Simulation summary

Task: estimate the HSE result for Ta3GaN in Cmcm.
Answer: volume per atom 14.2 Å^3/atom

Task: estimate the GGA-PBEsol result for Ba8Sr3CaN4Bi4 in I4/mmm.
Answer: volume per atom 30.8 Å^3/atom

Q: What does r²SCAN+rVV10 give for NiNbP2 in P6_3/mmc?
A: The volume per atom is 13.9 Å^3/atom.
When NiNbP2 (Pnma) is measured, the volume is 13.78 Å³/atom (diffraction).

Task: estimate the HSE result for TaNbRu6 in P4/mmm.
Answer: volume per atom 14.3 Å^3/atom

Task: estimate the DFT-LDA result for Al5AsTe4 in Immm.
Answer: volume per atom 22.6 Å^3/atom

Task: estimate the r²SCAN result for GaAl4N2P3 in Cm.
Answer: volume per atom 16.3 Å^3/atom

Task: estimate the r²SCAN+D3(BJ) result for Nb3VO10 in Pm.
Answer: volume per atom 13.5 Å^3/atom

Q: What does MACE-MPA-0 (machine-learned potential) give for SrCrMn2F8 in Cmmm (remark: not the ground state)?
A: The volume per atom is 15.4 Å^3/atom.

Task: estimate the SevenNet-0 (machine-learned potential) result for oP10-iron tetraboride.
Answer: volume per atom 7.2 Å^3/atom
Experimentally, it has a volume of 7.28 Å³/atom (diffraction).

Task: estimate the MACE-MPA-0 (machine-learned potential) result for TiCr2O6 in P-31m.
Answer: volume per atom 10.2 Å^3/atom

Q: What does r²SCAN give for Al3BP4 in Cm?
A: The volume per atom is 18.1 Å^3/atom.

Task: estimate the r²SCAN result for ZrCuGeAs in P4/nmm.
Answer: volume per atom 16.6 Å^3/atom

Task: estimate the CHGNet 0.3.0 (machine-learned potential) result for MnHfF6 in R-3.
Answer: volume per atom 17.1 Å^3/atom

Q: What does r²SCAN give for Zr2PtGe2 in C2/m?
A: The volume per atom is 18.1 Å^3/atom.

Q: What does MACE-MPA-0 (machine-learned potential) give for Ti6VRh5 in Cmmm?
A: The volume per atom is 14.9 Å^3/atom.

Q: What does r²SCAN give for K2Na2Ag2SbBi in Pm?
A: The volume per atom is 31.1 Å^3/atom.